According to HISS, the V10Mn (001) surface (C2/m) (14.6 Å film) has a calculated bandgap of 0.00 eV.
At the rVV10 level, a lithium dopant on a silicon site in copper metasilicate (Pmma) (12.5% Li) (remark: not the ground state; doubtful: the moment doesn't fit the electron count, so bands are partly filled on this k-mesh) shows a M_tot per cell of 6.33 Bohr magnetons and a maximum local spin moment of 0.625 Bohr magnetons.
According to optB88-vdW, a palladium dopant on a copper site in NbCuAl2 (P4/mmm) (1 in 8) has a DOS near E_F (about ±0.4 eV) of 0.315 states/eV per atom.
According to PET-OMat-S (machine-learned potential), HfPdNi (I4mm) has a B_0 of 154 GPa.
At the DFT (PBEsol) level, the BaAg4As2 (001) surface (P42/mnm) (8.6 Å film) shows a DOS near E_F (about ±0.2 eV) of 0.291 states/eV per atom.
At the GW (G0W0 from r²SCAN) level, the (010) surface of KHO (P21/c) (7.9 Å film) (remark: doubtful) shows a calculated minimum direct energy gap of 5.791 eV.
According to HSE06+D3(BJ), an arsenic dopant on a bismuth site (next to 2 S and 4 Te) in Bi2Sb4STe8 (P1) (1 in 4) has a calculated maximum gap around the Fermi energy of 0.611 eV and a calculated highest occupied to lowest unoccupied eigenvalue gap of 0.611 eV.
According to r²SCAN+D3(BJ), BaMgBiF (P4/nmm) has a calculated maximum gap around the Fermi energy of 1.377 eV and a calculated highest occupied to lowest unoccupied eigenvalue gap of 1.377 eV. As measured, it has a band gap of 0.9 eV (LaOAgS-type (1111) tetragonal, powder, diffuse reflectance).
At the DFT (PBEsol) level, the RbCaBrI2 (010) surface (P21/m) (6.9 Å film) shows an ionization energy of 5.97 eV.
According to HSE06 hybrid DFT, a bismuth dopant on a platinum site in L12 TiPt3 (1 in 24) has a DOS near E_F (about ±0.4 eV) of 0.583 states/eV per atom.
At the r²SCAN+SOC level, LuMoO4Cl (P-1) shows a calculated bandgap of 3.21 eV.
At the vdW-DF-cx level, the (100) surface of Ti4Mo (P21/m) (8.9 Å film) shows a DOS near E_F (about ±0.2 eV) of 1.552 states/eV per atom.
At the PET-OMat-S (machine-learned potential) level, Sn2Ge2STe3 (Cm) shows a mean atomic volume of 28.9 Å3/atom.
At the r²SCAN+rVV10 level, the (101) surface of NiAuIn4 (P4/mmm) (7.3 Å film) shows a specific surface energy of 0.99 J m⁻².
At the DFT (PBEsol) level, neutral interstitial oxygen in SrInB2O6 (R-3) (40-atom cell) (remark: doubtful: the average over energy may be far from the value at the Fermi level itself, and can even change the other way) shows a DOS near E_F (about ±0.4 eV) of 0.465 states/eV per atom.
According to r2SCAN meta-GGA, a sulfur dopant on an oxygen site (4-fold site) in Cu2WO5 (C2/m) (1 in 20) (remark: doubtful) has a M_tot per cell of 8 Bohr magnetons.
According to r²SCAN+rVV10, the W4Mo (100) surface (I4/m) (7.0 Å film) has a specific surface energy of 4.29 J m⁻².
According to DFT (PBEsol), Pb8S5Se3 (P1) has a length of lattice vector a of 4.229 angstrom, a lattice constant b of 9.466 angstrom and a lattice constant c of 11.18 angstrom.
At the r2SCAN meta-GGA level, BaSrBi2O6 (Cm) shows a mean atomic volume of 16.2 Å3/atom.
According to r2SCAN meta-GGA, the Sc4TiN4 (100) surface (I4/m) (7.0 Å film) has a specific surface energy of 1.94 J m⁻².
At the DFT (PBEsol) level, a titanium dopant on an yttrium site in YNi3Zn2 (Cmmm) (1 in 6) shows a DOS near E_F (about ±0.4 eV) of 0.675 states/eV per atom.
According to r²SCAN+D3(BJ), the neutral molybdenum vacancy (next to 6 S) in MoVS3Se (P3m1) (36-atom cell) has a mean radial displacement of the defect's first coordination shell (positive outward) of 0.021 angstrom and a maximum host-atom displacement of 0.326 angstrom.
At the HSE06 hybrid DFT level, the La2ScInO6 (010) surface (P21/c) (5.7 Å film) shows a calculated bandgap of 4.22 eV.
At the DFT (PBEsol) level, an antimony dopant on a bismuth site (3-fold site) in LuBiO3 (Cc) (1 in 8) shows a length of lattice vector a of 10.15 angstrom, a lattice constant b of 6.030 angstrom, a lattice constant c of 10.40 angstrom, an average bond length at the dopant site (3 nearest neighbors) of 2.036 angstrom and a relative change in volume per atom of 0.033 %.
At the HSE06 hybrid DFT level, the Sc6RuP2 (10-10) surface (P-62m) (6.2 Å film) shows a calculated bandgap of 0.00 eV.
At the PBE0 level, BaMnGa3 (P4/mmm) shows a maximum local spin moment of 3.252 Bohr magnetons.
According to HSE06 hybrid DFT, the neutral selenium vacancy in BeZn3SeTe3 (Cm) (32-atom cell, from the pure elements) has a defect formation enthalpy ΔH_f of 3.75 eV.
At the r²SCAN+D3(BJ) level, a 2D slab of ZrSSe (Pmn21) (2 layers) shows an E_vac − E_CBM of 5.19 eV.
At the HSEsol level, La2Lu2Co2Sn5 (Cm) shows a DOS near E_F (about ±0.4 eV) of 0.438 states/eV per atom and a ΔH_mix relative to Lu4Co2Sn5 (C2/m) and La4Co2Sn5 (C2/m) of 23.65 meV per atom.
According to r²SCAN+D3(BJ), the aragonite calcium carbonate (001) surface (11.9 Å film) has a calculated bandgap of 4.82 eV.
At the DFT-LDA level, the Al2PSb (11-20) surface (R3m) (6.2 Å film) shows an E_vac − E_CBM of 5.17 eV.
At the HSE06 hybrid DFT level, Cl substituting for O (site 1 of 3) in Ba2CuSi2O7 (P-421m) (1 in 28) shows a calculated highest occupied to lowest unoccupied eigenvalue gap of 0.084 eV, a M_tot per cell of 3 Bohr magnetons and a maximum local spin moment of 0.772 Bohr magnetons.